First-principles data

InRhO3 (Pnma, No. 62); DFT-r2SCAN; formation energy: -1.33 eV per atom
K5Na24 (P-3m1); DFT-r2SCAN; formation energy: 0.02 eV per atom
Pa3AsN4 (Cmcm, No. 63); DFT-r2SCAN; formation energy: -1.91 eV per atom
Ba2Ca3Si2N6 (C2/m); DFT-r2SCAN; formation energy: -1.22 eV per atom
Ta31CuC32 (Pm-3m, No. 221), spin-paired calculation; DFT-r2SCAN; formation energy: -0.62 eV per atom
YPd (Pnma, No. 62); DFT-r2SCAN; formation energy: -0.92 eV per atom; vs expt.: YPd (phase not stated): formation enthalpy -190 kJ/mol (298 K, high temperature calorimetry)
thallium indium selenide (TlInSe2) (C2/c, No. 15); r2SCAN+rVV10; formation energy: -0.64 eV per atom
Ti5Si5Se4S (P4/n, No. 85); DFT-r2SCAN; formation energy: -0.96 eV per atom
La27As26I (Pm-3m, No. 221); r2SCAN+rVV10; formation energy: -1.46 eV per atom
potassium metaarsenate (KAsO3) (P-1, No. 2); DFT-r2SCAN; formation energy: -1.65 eV per atom
CsLa12Zn6Ge5AsO13 (P2/m, No. 10); DFT-r2SCAN; formation energy: -2.37 eV per atom
KFe4Si3O12 (P-1, No. 2); r2SCAN+U; formation energy: -2.36 eV per atom
Bi2Th2O7 (Fd-3m, No. 227); DFT-r2SCAN; formation energy: -2.71 eV per atom
Bi2Te3 (Fd-3m); r2SCAN+rVV10; formation energy: 0.09 eV per atom; vs expt.: Bi2Te3 (R-3m): formation enthalpy -79.21 kJ/mol (powder, 298 K, EMF of concentration cells)
Ag3AlO4 (P-43n, No. 218); DFT-r2SCAN; formation energy: -1.04 eV per atom
MnReO5 (P-1, No. 2); DFT-r2SCAN; formation energy: -1.81 eV per atom
gadolinium hafnate (Gd2Hf2O7) (Pmm2, No. 25); DFT-r2SCAN; formation energy: -3.80 eV per atom
K8AuO3 (R-3m); r2SCAN+rVV10; formation energy: -0.83 eV per atom
LiSc7Al(NH)(NH2)3F20 (P1); DFT-r2SCAN; formation energy: -3.05 eV per atom
W22N23 (Cmmm, No. 65); DFT-r2SCAN; formation energy: -0.45 eV per atom
MgHf2WC4 (R3m); DFT-r2SCAN; formation energy: -0.31 eV per atom
Hf9Ge5 (I4/mcm, No. 140), spin-paired calculation; DFT-r2SCAN; formation energy: -0.69 eV per atom
divanadium pentoxide (V2O5) (P4/n, No. 85); r2SCAN+U+rVV10; formation energy: -2.27 eV per atom; vs expt.: V2O5 (Pmmn): formation enthalpy -370.6 kcal/mol (298.15 K)
Mo4Ni6Ge2C (Pm), no spin; DFT-r2SCAN; formation energy: -0.04 eV per atom